According to vdW-DF-C09, In6N3PAs2 [P31m, No. 157] has a theoretical band gap of 0.00 eV. At the DFT-LDA level, Be2Cd2S3Se [R3m, No. 160] (-0.5% strain applied along the [1-100] axis) shows a theoretical band gap of 1.44 eV. At the HISS level, TiAuInGa [Pmmm] shows a theoretical band gap of 0.00 eV. At the GGA-PBEsol level, Cu2YLaO2Te2 [P4mm, No. 99] shows a theoretical band gap of 1.21 eV. According to HSE06 hybrid DFT, SrTiF6 [R-3m] has a theoretical band gap of 6.64 eV. According to TASK, SnAg2GeBr6 [R3, No. 146] has a theoretical band gap of 3.90 eV. At the PBEsol+DMFT level, kotulskite (PdTe) (-1.5% strain applied along the [0001] axis) shows a theoretical band gap of 0.00 eV. Experimentally, unstrained PdTe (P63/mmc) has a band gap of 0 eV (a metal, no gap). At the SOGGA level, Hf3ZrC4 [Cmmm, No. 65] (in the unit cell of ZrTa3C4) shows a theoretical band gap of 0.00 eV. According to HSE06 hybrid DFT, ZnMgS2 [I41/amd, No. 141] (in the unit cell of MgCdS2) has a theoretical band gap of 1.83 eV. According to HISS+SOC, BeSiBiSb [Cc, No. 9] has a theoretical band gap of 0.60 eV. According to SCAN, TaCo2Al [Fm-3m] has a theoretical band gap of 0.00 eV. At the HSE06 hybrid DFT level, La3P2S [C2/m, No. 12] shows a theoretical band gap of 0.00 eV. According to HSE12s+SOC, Zr2Zn2Ag2InAl [P-4m2] has a theoretical band gap of 0.00 eV. At the HSE06+D3 level, H3SBr [R3m, No. 160] shows a theoretical band gap of 5.74 eV. According to HSE06+D3(BJ), HfZrSe2Te2 [C2/m] (-2.4% biaxial strain in the (100) plane, other dimensions held) has a theoretical band gap of 0.00 eV. According to HSE03, ZrTa2Hf3 [P4/mmm] has a theoretical band gap of 0.00 eV. According to HSE06+D3(BJ), ZrSn2S5Se [P3m1] (-0.8% biaxial strain in the (0001) plane) has a theoretical band gap of 1.13 eV. At the HSE06 hybrid DFT level, Ga3InSb2As2 [Amm2, No. 38] shows a theoretical band gap of 0.18 eV. According to GW (G₀W₀@HSE06), InCaICl2 [Cmc21, No. 36] has a theoretical band gap of 4.74 eV. At the HISS+SOC level, Pb2Be4S3Se3 [P3m1] shows a theoretical band gap of 0.00 eV. According to HSE06 hybrid DFT, akimotoite (MgSiO3) (under uniaxial strain of +1.5% in the [1-100] direction, other dimensions fixed) has a theoretical band gap of 7.89 eV. In experiments on unstrained MgSiO3 (enstatite, Pbca), the band gap is 8.8 eV (300 K, normal-incidence specular reflectance). According to HSE12s+SOC, ZrTa2Mo6 [P-31m] has a theoretical band gap of 0.00 eV. According to SCAN+rVV10, GaIr3Y2 [R-3m, No. 166] has a theoretical band gap of 0.00 eV. According to mTASK, SnGaSe3 [P-31m, No. 162] ((0001) plane strained biaxially by +1.5%) has a theoretical band gap of 0.62 eV.